First-principles data

Within PBE0@PBE, ordered In0.5Al1.5O3 (Cm, #8) is found to have a calculated smallest direct gap of 4.990 eV.

Within PBE, GeSb2S4 (I-4m2, #119) (under 2 GPa) is found to have a lattice constant a of 5.445 Å, a lattice constant c of 10.76 Å, a density of 4.628 g/cm³, a mean distance to the nearest neighbour of 2.693 Å, a shortest distance from S to its first shell of neighbours of 2.664 Å and a longest distance from S to its first shell of neighbours of 2.723 Å.

Within PBE+U, MgMnFeO4 (Pmn21, #31) is found to have a lattice constant a of 10.33 Å, a lattice constant b of 5.268 Å and a lattice constant c of 5.760 Å.

Within PET-MAD-S 1.6 (machine-learned potential), Cs2LiAsI6 (P4/mmm, #123) (under biaxial strain of +3% in the (001) plane) is found to have an energy relative to the unstrained cell of 7.558 meV/atom and a mean in-plane stress, positive in tension of 0.981 GPa.

B1 LuSe was studied in PBE, where its bulk modulus equals 83 GPa.

Mo3P (I-42m, #121) (-0.75% strain applied along the [001] axis) was studied in PET-OMat-S (machine-learned potential), where its energy relative to the unstrained cell equals 0.606 meV/atom and its uniaxial stress, positive in tension equals -1.851 GPa.

Within optB86b-vdW, a 2D sheet of VOCl is found to have a density of states within about 0.2 eV of the Fermi level of 0.779 states/eV per atom, a spin polarisation near the Fermi level of 99.94 % and a largest spin moment on one atom of 1.839 μB.

InPS2Te2 (C2, #5) was studied in PBE+D3(BJ) (remark: doubtful), where its lattice constant b equals 9.525 Å.

Within PBE, cubic ZnTe is found to have a calculated smallest direct gap of 1.322 eV. When ZnTe (F-43m) is measured, the band gap is 2.3 eV (300 K).

Within CHGNet 0.3.0 (machine-learned potential), Pd (Fm-3m, #225) is found to have a shear modulus (Hill average) of 30.65 GPa, a Young's modulus (Hill average) of 86.48 GPa, an elastic constant C11 of 183.1 GPa, an elastic constant C12 of 150.3 GPa, an elastic constant C44 of 46.64 GPa and a Poisson's ratio (Hill average) of 0.411. In experiments on it, the shear modulus is 43 GPa (polycrystal, 298 K, coarse-grained, ultrasonic), the Young's modulus is 112 GPa (fcc, 298 K), the C11 is 226.2 GPa (280 K), the C12 is 176.04 GPa (single crystal, 300 K), the C44 is 71.73 GPa (cubic, single crystal, 300 K) and the Poisson's ratio is 0.39 (polycrystal, 295 K).

Within PBE+D3, ordered Ga0.5Al0.5P0.25Sb0.75 (Pm, #6) is found to have an energy of formation of -0.20 eV/atom.

MoGa4 (Immm) (at 2 GPa) was studied in PET-OMat-S (machine-learned potential), where its volume equals 17.3 Å³/atom.

Within HSE03, rutile FeF2 is found to have a net moment of 0.00 μB/atom. Experiment gives FeF2 (amorphous) a saturation moment per atom of 1.3 μB (film, approximate; saturated at high field, below 21 K, magnetization).

PdIrGe (P63/mmc, #194) was studied in r²SCAN+rVV10, where its density of states within about 0.2 eV of the Fermi level equals 0.506 states/eV per atom.

ordered Hf0.75Zr0.25O2 (I-42m, #121) (under biaxial strain of +3% in the (100) plane) was studied in PBEsol, where its calculated smallest direct gap equals 4.241 eV.

Within PBE, LuNbO4 (P-4m2, #115) is found to have a lowest optical phonon at the zone centre (negative if imaginary) of -185.1 cm⁻¹.